Simulation summary

PBE+D3(BJ) predicts that AlB3N4 (Pmm2) (at 2 GPa) has an a-axis lattice constant of 2.634 Å, a unit-cell parameter b of 6.104 Å, a unit-cell edge length c of 4.700 Å, a mass density of 2.537 g/cc, a nearest-neighbor distance averaged over all atoms of 1.497 Å and a shortest Al–X distance (X in the first shell) of 1.659 Å.
GGA-PBE gives FeCoB2 (P21/m) (+1.6% biaxial strain in the (001) plane) an a-axis lattice constant of 4.023 Å, a unit-cell parameter b of 3.057 Å, a unit-cell edge length c of 5.181 Å, a mass density of 7.110 g/cc, a nearest-neighbor distance averaged over all atoms of 1.968 Å and a shortest B–X distance (X in the first shell) of 1.831 Å.
PBE+D3(BJ) gives HfSnS4 (P2/m) (+3% biaxial strain in the (100) plane, other dimensions held) a nearest-neighbor distance averaged over all atoms of 2.576 Å, a shortest S–X distance (X in the first shell) of 2.562 Å and a distance from sulfur to the furthest atom in its first coordination sphere of 2.656 Å.
GGA-PBE gives orthorhombic LaTiTaO$_6$ (No. 33) ((001) in-plane biaxial strain of -2.25%) (remark: doubtful) a hole eff. mass (directional harmonic avg.) of 2.027 mₑ and a strain energy of 13.39 meV per atom.
GGA-PBEsol predicts that cubic Au$_2$P (No. 227) has a formation energy per atom of 0.61 eV per atom.
PET-OMat-S+D3(BJ) (machine-learned potential) predicts that orthorhombic ordered W$_{0.75}$Mo$_{0.25}$SSe (No. 25) has a volume per atom of 18.7 Å3/atom.
GGA-PBEsol gives rhombohedral ordered Ca$_3$P$_{0.5}$As$_{1.5}$ (No. 166) a lowest zone-centre optic mode frequency (negative when imaginary) of 37.46 1/cm.
Measurements on KO3Cl (P21/m) find a band gap of 8.0 eV (reflection and photoemission yield spectra). PBEsol+D3(BJ) predicts that monoclinic KO$_3$Cl has a calculated minimum direct band gap of 5.405 eV.
GGA-PBEsol predicts that orthorhombic LaBi$_2$ (No. 64) ((010) in-plane biaxial strain of -2%) has a distance from lanthanum to the furthest atom in its first coordination sphere of 3.493 Å and an out-of-plane strain ε$_⊥$ for the (010) orientation of 1.057 %.
HSE06@PBE gives trigonal ordered Cd$_{0.5}$Zn$_{0.5}$S (No. 156) (P3m1-ordered, unlike-pair fraction 38%) a calculated energy gap of 2.39 eV.
HSEsol predicts that a free-standing 2D crystal of BiSbSe$_3$ (both in-plane lattice constants changed by +1%) has a calculated energy gap of 0.88 eV.
revTPSS predicts that rhombohedral In$_2$PBi (No. 160) has a density of states within about 0.2 eV of the Fermi energy of 0.151 states/eV per atom and an average Fermi velocity of 3.880 10⁵ m/s.
r²SCAN predicts that TaWMo2N4 (Pmm2) has a volume per atom of 10.3 Å3/atom.
As measured, unstrained InS (orthorhombic, Pnnm) has a band gap of 2.07 eV (4.2 K). HSE06@PBE gives hexagonal InS (No. 187) (using the InSe cell parameters) a calculated energy gap of 1.03 eV.
PBE+U gives orthorhombic Li$_2$PdFeF$_7$ (No. 74) a formation energy per atom of -2.43 eV per atom.
LDA gives rhombohedral YInN$_2$ (No. 166) (using the ScInN$_2$ cell parameters) (remark: without LO-TO splitting) a maximum zone-center phonon frequency (no LO-TO splitting) of 653 1/cm.
LDA gives orthorhombic ordered In$_{0.75}$Ga$_{0.25}$ (No. 65) (at a pressure of 3 GPa) (remark: doubtful) an average Fermi velocity of 11.35 10⁵ m/s.
When Sn (Fd-3m) at ambient pressure is measured, the volume is 34.19 Å³/atom (diffraction). GGA-PBE predicts that alpha-Sn (at a pressure of 6 GPa) has a volume per atom of 32.6 Å3/atom.
PW91 gives rhombohedral AgNiPBr (No. 160) (at a pressure of 4.5 GPa) a volume per atom of 18.0 Å3/atom.
SCAN predicts that C15 HfV$_2$ has a density of states within about 0.2 eV of the Fermi energy of 2.071 states/eV per atom.
GGA-PBEsol predicts that monoclinic ordered In$_{0.2}$Ga$_{0.6}$Al$_{0.2}$As (No. 5) (C2-ordered, unlike-pair fraction 50%) has a formation energy per atom of -0.30 eV per atom.
PBE+U gives orthorhombic ordered Hf$_{0.25}$Ti$_{0.75}$O$_2$ (No. 44) an energy relative to the Cmmm ordering of -0.363 meV per atom.
WC gives monoclinic HfMoO$_5$ (No. 8) (Cm-ordered, unlike-pair fraction 71%) (remark: doubtful) a CBM effective mass of 2.20 mₑ.
LDA predicts that a sheet of InI (+1% uniaxial strain in its plane, at right angles to a shortest lattice vector) has an EA of 3.06 eV.
GGA-PBE gives hexagonal Laves phase Mn2Co3Ge (P63/mmc) a formation energy per atom of -0.02 eV per atom.
As measured, unstrained MgO (Fm-3m) has a volume of 9.33 Å³/atom (diffraction). PET-OMAD-S (machine-learned potential) gives wurtzite MgO (No. 186) ((10$\bar{1}$0) in-plane biaxial strain of -1%) a volume per atom of 11.8 Å3/atom.
GGA-PBE predicts that NiAs-type CrSe (+1.8% shear, axes [1$\bar{1}$00] and [0001]) (remark: not the ground state) has a total magnetic moment per atom of 1.90 Bohr magnetons per atom.
PET-OMat-S (machine-learned potential) predicts that monoclinic ordered Na$_{0.6}$Li$_{0.4}$Cl (No. 12) has a volume per atom of 20.7 Å3/atom.
PBE+D3(BJ) predicts that orthorhombic BaGe (No. 63) (uniaxial strain ε = +1% along [100]) has a density of states within about 0.2 eV of the Fermi energy of 0.320 states/eV per atom and an average Fermi velocity of 3.846 10⁵ m/s.
HSE06@PBE gives monoclinic GeS$_2$O$_6$ (No. 14) (using the GeSe$_2$O$_6$ cell parameters) a calculated energy gap of 4.06 eV.
HSE06@PBE predicts that CsSrCl3 (P1) (+0.75% shear strain between [100] and [010]) has a calculated minimum direct band gap of 6.448 eV.
LDA predicts that monoclinic Ta$_3$SbO$_{10}$ (No. 6) has a calculated energy gap of 0.99 eV.